Calculated properties

formula	symmetry	method	long-wavelength birefringence in the independent-particle approximation	long-wavelength refractive index (IPA)	measured
ScYSrTe4	Pnma, no. 62	r2SCAN with independent particles and HSE06's gap, at long wavelengths	0.071	2.85	-
orthorhombic dicalcium silicide	-	r2SCAN with independent particles and HSE06's gap, at long wavelengths	0.106	3.58	Ca2Si (Pnma): refractive index = 3.53 (film, transmission and reflection spectra)
ZrMgN2	I4_1/amd, no. 141	r2SCAN with independent particles and HSE06's gap, at long wavelengths	0.044	2.70	-
KSi3As3	Pbam, no. 55	r2SCAN with independent particles and G0W0's gap, at long wavelengths	0.271	2.76	-
tetragonal lanthanum oxide fluoride	-	r2SCAN with independent particles and HSE06's gap, at long wavelengths	0.043	1.80	-
hexagonal GaYO3	P6_3cm, no. 185	r2SCAN with independent particles and HSE06's gap, at long wavelengths	0.007	1.91	-
Bi4O7	P-1	r2SCAN with independent particles and HSE06's gap, at long wavelengths	0.101	2.35	-
AlSiTe3	P-31m, no. 162	r2SCAN with independent particles and HSE06's gap, at long wavelengths	0.468	3.24	-
AlCsS2	C2/c, no. 15	r2SCAN+rVV10 with independent particles and HSE06's gap, at long wavelengths	0.002	1.98	-
CuCdAlTe3	Cm	r2SCAN with independent particles and HSE06's gap, at long wavelengths	0.074	2.80	-
Sn2CaO5	Pbam, no. 55	r2SCAN with independent particles and HSE06's gap, at long wavelengths	0.066	1.87	-
YSb3Te6	R3m, no. 160	r2SCAN+D4 with independent particles and HSE06's gap, at long wavelengths	0.497	5.03	-
Ca3AlAs3	Pnma	r2SCAN+rVV10 with independent particles and HSE06's gap, at long wavelengths	0.026	2.92	-
wurtzite-stannite CZGS	-	r2SCAN+rVV10 with independent particles and HSE06's gap, at long wavelengths	0.112	2.64	Cu2ZnGeS4 (I-4): refractive index = 2.65 (at 886 nm, variable-angle spectroscopic ellipsometry)
LuTaO4	P2/c	r2SCAN with independent particles and HSE06's gap, at long wavelengths	0.082	2.04	-
MoScO4	P-1, no. 2	r2SCAN with independent particles and HSE06's gap, at long wavelengths	0.470	2.57	-
AlIn2As3	I-4m2, no. 119	r2SCAN+rVV10 with independent particles and HSE06's gap, at long wavelengths	0.004	3.17	-
Mo3Fe2AgO12	P-1, no. 2	r2SCAN+U with independent particles and r2SCAN+U's gap, at long wavelengths	0.157	2.29	-
Pb(C3H2O2N3)Br·H2O	Pna2_1, no. 33	r2SCAN with independent particles and HSE06's gap, at long wavelengths	0.101	1.80	-
ordered BeTe0.5Se0.5	I-42d, no. 122	r2SCAN with independent particles and HSE06's gap, at long wavelengths	0.003	2.51	-
ZnSb2O6	P42/mnm	r2SCAN with independent particles and HSE06's gap, at long wavelengths	0.080	1.97	-
Al4C2SeS	P3m1	r2SCAN with independent particles and HSE06's gap, at long wavelengths	0.080	2.42	-
ZrMnO3	R-3, no. 148	r2SCAN with independent particles and HSE06's gap, at long wavelengths	0.082	2.05	-
V4Ni2O9	Cc, no. 9	r2SCAN+U with independent particles and r2SCAN+U's gap, at long wavelengths	0.129	3.50	-